Simulation summary

Q: What does PBE give for fcc elemental lead (at 1 GPa)?
A: The density of states within about 0.2 eV of the Fermi energy is 0.510 states/eV per atom and the average electron speed at the Fermi level is 13.87 10⁵ m/s.

Q: What does PET-OMat-S (machine-learned potential) give for Li3Al2 in R-3m, no. 166?
A: The average volume per atom is 16.1 Å³ per atom.

Q: What does PBE give for CsCl-type TiOs?
A: The density of states within about 0.2 eV of the Fermi energy is 0.193 states/eV per atom and the average electron speed at the Fermi level is 7.428 10⁵ m/s.

Q: What does LDA give for Zr3MoAl2N2 in P3m1, no. 156?
A: The computed energy gap is 0.00 eV.

Task: estimate the PBEsol result for C54-titanium disilicide (at 6 GPa).
Answer: density of states within about 0.2 eV of the Fermi energy 0.353 states/eV per atom, direction-averaged Drude plasma frequency 5.251 eV and orientationally averaged ρλ figure of merit 11.91 10⁻¹⁶ Ω m²
As measured, TiSi2 (Fddd) at ambient pressure has a plasma energy of 4.2 eV (optical).

Task: estimate the LDA result for InAl3As4 in P-43m, no. 215.
Answer: computed energy gap 1.16 eV

Q: What does PBEsol give for TiAgCu2 in I-4m2, no. 119?
A: The density of states within about 0.2 eV of the Fermi energy is 0.822 states/eV per atom, the average electron speed at the Fermi level is 2.757 10⁵ m/s, the G_H is 43.82 GPa, the modulus of elasticity (Hill average) is 119.6 GPa, the single-crystal elastic constant C11 is 173.8 GPa and the single-crystal elastic constant C12 is 129.0 GPa.

Task: estimate the PBE+rVV10L result for HfVWC2 in R3m, no. 160 (remark: doubtful: it includes the strain energy of another functional's geometry).
Answer: formation energy per atom -0.45 eV per atom

Q: What does vdW-DF2 give for K2CdCl4 in I4/mmm?
A: The single-crystal elastic constant C13 is 14.72 GPa, the single-crystal elastic constant C33 is 41.39 GPa, the single-crystal elastic constant C44 is 4.07 GPa, the isotropic Poisson ratio (VRH) is 0.353, the polycrystalline P-wave velocity is 3.604 km s⁻¹ and the v_t (polycrystal) is 1.719 km s⁻¹.

Q: What does PBE give for potassium magnesium hydride in Pm-3m, no. 221 (-0.75% uniaxial strain along [111])?
A: The harmonic average of the effective mass of holes over crystal directions is 0.695 m0.

Task: estimate the PBEsol result for titanium monosulphide in P4/nmm, no. 129.
Answer: B_0 102 GPa

Task: estimate the LAK result for digold sulfide in Pn-3m, no. 224.
Answer: average volume per atom 25.6 Å³ per atom
As measured, it has a volume of 21.09 Å³/atom (diffraction).

Q: What does WC give for ZrTe in P-6m2 (+2.4% uniaxial strain along [0001]) (remark: doubtful)?
A: The density of states within about 0.2 eV of the Fermi energy is 0.150 states/eV per atom.

Q: What does PBE+D3(BJ) give for tetragonal silicon(IV) sulfide (-1.5% biaxial strain in the (001) plane)?
A: The computed minimum direct energy gap is 2.931 eV.

Task: estimate the r2SCAN result for In2BAs2Sb in I-4m2, no. 119.
Answer: formation energy per atom 0.14 eV per atom

Q: What does HSE06@PBE give for BeHgS2 in R3m, no. 160 (+1.2% uniaxial strain along [0001])?
A: The computed minimum direct energy gap is 1.752 eV.